DFT results

compound  space group  theory  result  measured
Sr$_{3}$Al$_{2}$MoO$_{9}$  P-3m1  r2SCAN  electronic permittivity 4.59; ionic permittivity 20.8; refractive index 2.14; birefringence 0.002; reflectance below the gap 0.132; electronic polarisability 22.1 Å³ per formula unit  -
Sr9Cu2Zn4O14  C2/m  HSE06  electronic permittivity 3.60; refractive index 1.90; birefringence 0.040; reflectance below the gap 0.096; electronic polarisability 49.5 Å³ per formula unit  -
Mg$_{2}$GeO$_{4}$  Fddd  HSE06  electronic permittivity 2.99; refractive index 1.73; birefringence 0.072; reflectance below the gap 0.071; electronic polarisability 7.40 Å³ per formula unit  Mg2GeO4 (Fd-3m): refractive index 1.769 (powder, at 589 nm, grain immersion in white light)
MnCrV$_{4}$O$_{12}$  P1  PBEsol+U  electronic permittivity 6.85; ionic permittivity 6.20; refractive index 2.62; birefringence 0.558; reflectance below the gap 0.200; electronic polarisability 38.4 Å³ per formula unit  -
LaBS3  Pna21  HSE06  electronic permittivity 5.61; refractive index 2.37; birefringence 0.109; reflectance below the gap 0.165; electronic polarisability 15.4 Å³ per formula unit  -
Li$_{2}$SrSnS$_{4}$  I-42m  r2SCAN  electronic permittivity 4.65; ionic permittivity 5.27; refractive index 2.16; birefringence 0.027; reflectance below the gap 0.134; electronic polarisability 23.5 Å³ per formula unit  -
CaSc2MoO6  P1  HSE06  electronic permittivity 4.26; refractive index 2.06; birefringence 0.095; reflectance below the gap 0.120; electronic polarisability 15.3 Å³ per formula unit  -
Ca3MoO6  R-3  r2SCAN  electronic permittivity 4.00; ionic permittivity 11.7; refractive index 2.00; birefringence 0.050; reflectance below the gap 0.111; electronic polarisability 16.4 Å³ per formula unit  -
BaSrMgTeO6  F-43m  HSE06  electronic permittivity 3.50; refractive index 1.87; birefringence 0.000; reflectance below the gap 0.092; electronic polarisability 14.1 Å³ per formula unit  -
YCuSnS3  P2_1/m, #11  HSE06  electronic permittivity 7.47; refractive index 2.73; birefringence 0.101; reflectance below the gap 0.216; electronic polarisability 21.6 Å³ per formula unit  -
LaCrO3  Pnma  r2SCAN+U and HSE06  electronic permittivity 4.92; ionic permittivity 16.9; refractive index 2.22; birefringence 0.025; reflectance below the gap 0.143; electronic polarisability 7.97 Å³ per formula unit  -
In$_{2}$SiS$_{3}$  P-1  HSE06  electronic permittivity 7.63; refractive index 2.76; birefringence 0.388; reflectance below the gap 0.219; electronic polarisability 24.7 Å³ per formula unit  -